Computed values

RhIr2PtAl4 (P4/mmm) by r2SCAN => ΔEf -1.0 eV per atom
MgPd2Sn2 (P-4m2) by r2SCAN => transport spin polarisation Pt (negative for minority spin) 0.0 %
Tl2TaNbSe4 (P-6m2) by PBEsol => phonon-limited resistivity along the most conductive direction at 300 K 129.46 uOhm cm, ratio of the resistivity along the least conductive direction to that along the most conductive 1.69, resistivity of a square wire of width 8 nm at 300 K 197.3 uOhm cm
NiSO4 (Cmcm) by r2SCAN+rVV10 => total magnetic moment per atom 0.0 Bohr magnetons per atom
HBO2 (C2) by HSE06 => theoretical band-gap energy 8.5 eV
Li2Mg2In (R3m) by PBEsol => K0 33 GPa
H3BO3 (P-1) by r2SCAN+rVV10 => total magnetic moment per atom 0.0 Bohr magnetons per atom
BaMgGe (P4/nmm) by r2SCAN => average volume per atom 29 Å³/atom; vs lab value: volume 28.42 Å³/atom (diffraction)
Ra2P (Pnma) by r2SCAN => theoretical band-gap energy 0.0 eV
Zn3(BO3)2 (C2/c) by r2SCAN => ΔEf -2.1 eV per atom
Rb2LiAlF6 (Fm-3m) by r2SCAN => total magnetic moment per atom 0.0 Bohr magnetons per atom
Li2Mg2TeO6 (C2/m) by r2SCAN => crystallographic density Dx 4.14 g/cm³, E_compound − E_competing phases 52 meV atom⁻¹, E_coh 4.52 eV per atom
Ba2SnI6 (P-3) by r2SCAN+rVV10 => ΔEf -1.6 eV per atom
RbCuTiTe3 (C2221) by r2SCAN => ΔEf -0.8 eV per atom
Pt5ZnAs (P4/mmm) by r2SCAN => total magnetic moment per atom 0.0 Bohr magnetons per atom
LiAcPo2 (R-3m) by r2SCAN+rVV10 => crystallographic density Dx 7.57 g/cm³, E_compound − E_competing phases 38 meV atom⁻¹, E_coh 3.91 eV per atom
TbMgNi4H4 (Pmn21) by r2SCAN (remark: 4f moments left out) => highest magnetic moment on any atom 0.35 μ_B, Js 0.00 T, unsigned degree of spin polarisation at EF 0.0 %, FM stabilisation energy against the most favourable competing order -8 meV per magnetic atom
BiPdTe (P-3m1) by PBEsol with the coupling to phonons => Sommerfeld coefficient 4.97 mJ/(mol K²)
orthorhombic Ca2Si by r2SCAN+rVV10 => ΔEf -0.6 eV per atom; vs lab value: formation enthalpy -168 kJ/mol (powder, 298 K, Knudsen effusion mass spectrometry and microbalance)
KBe2P2 (I4/mmm) by PBEsol => resistivity of a square wire of width 8 nm at 300 K 27.4 uOhm cm
TcH2 (Fm-3m) by r2SCAN => total magnetic moment per atom 0.0 Bohr magnetons per atom
CaPd2Sn (Fm-3m) by PBE => total magnetic moment per atom 0.0 Bohr magnetons per atom
AcBO3 (R3m) by r2SCAN+rVV10 (remark: without LO-TO splitting) => top zone-centre optical mode 1265 cm⁻¹
InGaTeO6 (P312) by HSE06 => theoretical band-gap energy 2.1 eV
KZn4As3 (R-3m) by r2SCAN+rVV10 => ΔEf -0.4 eV per atom
BaCdSbF (P4/nmm) by r2SCAN+rVV10 => ΔEf -2.0 eV per atom
Te3SeO8 (P21) by HSE06+D3 => ΔEf -0.9 eV per atom
LiBe2O2 (R-3m) by r2SCAN+rVV10, for the best-conducting or the mean polarisation => threshold energy for interband transitions to give ε″ = 1 (most conductive or averaged polarisation) 6.30 eV, lowest plasmon energy ħω_p (highest-conductivity or averaged polarization) 2.54 eV
CaZnAsF (P4/nmm) by r2SCAN+rVV10 => total magnetic moment per atom 0.0 Bohr magnetons per atom
PaZrTc2 (Fm-3m) by PBEsol, at 300 K with vibrations => atomic volume at 300 K with phonon contributions (PBEsol) 18.42 Å³/atom
NaBa3SnSb (Pmn21) by HSE06 => theoretical band-gap energy 0.5 eV
ordered Sr0.5Ca0.5Hg (Fm-3m), wavelength: 633, thickness: 10 by PBEsol, from the optical spectrum => intraband plasma frequency 5.41 eV